Computed values

Within r2SCAN, Ca4Cu4SbAs3 (space group I4mm) is found to have a lowest Γ-point phonon frequency excluding acoustic modes (imaginary reported as negative) of 66.42 cm-1.
Within HSE06, ZnAlAsTe (space group R3m) is found to have a heat of formation of -0.57 eV/atom.
Within r²SCAN+rVV10, ScAgZnAl (space group F-43m) (under biaxial strain of +1% in the (001) plane) (remark: doubtful: the average over energy may be far from the value at the Fermi level itself, and can even change the other way) is found to have a D(E) averaged from about 0.2 eV below to about 0.2 eV above E_F of 0.286 states/eV per atom.
Within PBEsol, AlMo5 (space group Cmmm) is found to have a Debye temperature Θ_D from the average sound velocity of 434.1 K.
Within BLYP, LiBSe2 (space group I-42d) (at 4.5 GPa) is found to have a V/N of 17.5 Å3/atom.
Within optPBE-vdW, PdGeTe4 (space group P2/m) (remark: without LO-TO splitting) is found to have a highest Γ-point phonon frequency of 172 cm-1.
Mg2HgZn2Se5 (space group I-4m2) (pressure: 1 GPa) was studied in r2SCAN, where its lattice parameter along the a axis equals 4.119 Å, its length of lattice vector c equals 29.44 Å, its D_calc equals 5.151 g/cc, its mean NN distance equals 2.505 Å, its minimum first-shell distance around Hg equals 2.645 Å and its d_max from Hg to its first coordination shell equals 2.645 Å.
TaRhCu2 (space group I4/mmm) was studied in r2SCAN, where its electrical resistivity at 300 K equals 41.7 μΩ·cm.
Within HISS, Zn4CuSi (space group P4/mmm) is found to have a V/N of 16.3 Å3/atom.
ZrGe (space group Pnma) was studied in r2SCAN (remark: without LO-TO splitting), where its highest Γ-point phonon frequency equals 256 cm-1.
NaSbS2 (sodium antimony disulfide) (space group R3m) was studied in PBEsol, where its calculated minimum direct band gap equals 1.141 eV. In the lab, NaSbS2 (alloy, Fm-3m) shows a smallest direct gap of 2.0 eV (film, optical absorption).
Within SevenNet-0 (machine-learned potential), VCrNi8 (space group P4/m) (under biaxial strain of -2.4% in the (001) plane) (remark: without LO-TO splitting) is found to have a highest Γ-point phonon frequency of 286 cm-1.
Within HISS, TlAlNAs (space group R3m) is found to have a D(E) averaged from about 0.2 eV below to about 0.2 eV above E_F of 0.189 states/eV per atom.
Within HSE06, Sr2NH (strontium nitride hydride) (space group P-3m1) (using the Ba2NH cell parameters) is found to have a calculated minimum direct band gap of 2.698 eV.
Within MACE-MPA-0 (machine-learned potential), Rb4K4SeS3 (space group Pm) is found to have a Voigt–Reuss–Hill shear modulus of 9.32 GPa, a Young's modulus E in the Hill approximation of 23.92 GPa, a frequency of the highest optical mode at Γ in the computed cell of 184.2 cm-1, an energy of mixing ΔE_mix (reference states: RbKS and RbKSe, both in space group Pnma) of 3.027 meV atom⁻¹, a Poisson's ratio (Voigt–Reuss–Hill average) of 0.284 and a speed of sound (longitudinal, polycrystalline) of 3.360 km s⁻¹.
Within DD-r²SCANH+SOC, Mg2CdHgS2Se2 (space group Pmm2) is found to have a calculated minimum direct band gap of 2.523 eV.
InO (space group I4/mmm) (+1% biaxial strain in the (001) plane) was studied in PBEsol on HSE06 bands with spin–orbit coupling, where its μ_n (directional avg., T = 300 K) equals 717.0 cm2/V·s, its directionally averaged electron mobility in the plane of the applied strain at room temperature equals 489.0 cm2/V·s, its μ_n (300 K, normal to strain plane) equals 1173 cm2/V·s, its hole mobility μ_h at room temperature (averaged over directions) equals 92.94 cm2/V·s, its mean μ_p within the strained plane at room temperature equals 10.26 cm2/V·s and its hole drift mobility perpendicular to the plane of strain (T = 300 K) equals 258.3 cm2/V·s.
Within PBEsol, IrCu (space group P4/nmm) is found to have a D(E) averaged from about 0.2 eV below to about 0.2 eV above E_F of 0.722 states/eV per atom, a ⟨v_F⟩ of 3.320 10⁵ m/s, a Voigt–Reuss–Hill shear modulus of 115.8 GPa, a Young's modulus E in the Hill approximation of 300.2 GPa, a C11 of 437.9 GPa and a C12 of 167.6 GPa.
Within r²SCAN+rVV10, D019 Ni3In is found to have a magnetic moment of 0.21 μB per atom.
Ga4Al2P3As3 (space group P-4m2) was studied in PET-OMat-S (machine-learned potential), where its B_0 equals 69 GPa.
Within MACE-MPA-0+D3(BJ) (machine-learned potential), Cu2Al2SeSTe2 (space group C2) is found to have a Voigt–Reuss–Hill shear modulus of 21.50 GPa, a Young's modulus E in the Hill approximation of 57.92 GPa, a Poisson's ratio (Voigt–Reuss–Hill average) of 0.347, a speed of sound (longitudinal, polycrystalline) of 4.334 km s⁻¹, a shear sound speed (polycrystalline) of 2.096 km s⁻¹ and a Debye temperature Θ_D from the average sound velocity of 245.9 K.
ScSb (scandium antimonide) (space group P63/mmc) (pressure: 0.5 GPa) was studied in PET-OMat-S (machine-learned potential), where its V/N equals 26.0 Å3/atom. Experimentally, ScSb (Fm-3m) at ambient pressure has a volume of 25.14 Å³/atom (diffraction).
Within r²SCAN+D3(BJ), PtS2Cl2 (space group C2/m) is found to have a V/N of 20.7 Å3/atom.
Cd2GeSn3Se6 (space group C2/m) was studied in mTASK, where its D(E) averaged from about 0.4 eV below to about 0.4 eV above E_F equals 0.102 states/eV per atom.